First-principles data

HSEsol run on Al2PAs (Pm), S_P defect (site 1 of 3), 16.7% S-doped finished: calculated largest energy gap near the Fermi level = 1.741 eV, calculated energy separation between the highest filled and lowest empty states = 0.000 eV
PBE run on LaY4N5 (R-3m) finished: calculated largest energy gap near the Fermi level = 0.209 eV, calculated energy separation between the highest filled and lowest empty states = 0.209 eV
PBEsol run on HfZr2TiO8 (I-4) finished: calculated largest energy gap near the Fermi level = 3.414 eV, calculated energy separation between the highest filled and lowest empty states = 3.414 eV
PBEsol run on SnGeSe4 (I-4), Al_Sn defect, 12.5% Al-doped (remark: doubtful: the moment doesn't fit the electron count, so bands are partly filled on this k-mesh) finished: calculated largest energy gap near the Fermi level = 1.091 eV, calculated energy separation between the highest filled and lowest empty states = 0.000 eV
LDA run on ZnTe (I-4m2), v_Zn (q = 0) defect, biaxially strained by -1% in the (001) plane, cell of 32 atoms finished: calculated largest energy gap near the Fermi level = 1.090 eV, calculated energy separation between the highest filled and lowest empty states = 0.000 eV; vs experiment: undoped ZnTe (zincblende, F-43m): band gap 2.3 eV
AM05 run on Sr2ZrTiO6 (I4/m), N_O defect (4-fold site), 16.7% N-doped finished: calculated largest energy gap near the Fermi level = 1.532 eV, calculated energy separation between the highest filled and lowest empty states = 0.000 eV
PBE0@PBE run on Ge3Si (R-3m), Ge_Si (q = 0) defect, cell size N_atoms = 72 finished: calculated largest energy gap near the Fermi level = 1.554 eV, calculated energy separation between the highest filled and lowest empty states = 1.554 eV
LDA run on ScGe2SbTe5 (P3m1) finished: calculated largest energy gap near the Fermi level = 0.292 eV, calculated energy separation between the highest filled and lowest empty states = 0.292 eV
LAK run on In3GaP4 (R3m) finished: calculated largest energy gap near the Fermi level = 1.346 eV, calculated energy separation between the highest filled and lowest empty states = 1.346 eV; vs experiment: In0.75Ga0.25P (P63mc): band gap 1.6 eV (nanostructure, 10 K, photoluminescence assigned to band-to-band emission)
HSE06 run on Mg3ZnO4 (Pm-3m) finished: calculated largest energy gap near the Fermi level = 4.138 eV, calculated energy separation between the highest filled and lowest empty states = 4.138 eV
r2SCAN run on In7P2As5 (R3m), neutral As vacancy (site 2 of 5), 42-atom cell (remark: doubtful) finished: calculated largest energy gap near the Fermi level = 0.202 eV
HSE06 run on MgZnTe2 (P-4m2) finished: calculated largest energy gap near the Fermi level = 2.481 eV, calculated energy separation between the highest filled and lowest empty states = 2.481 eV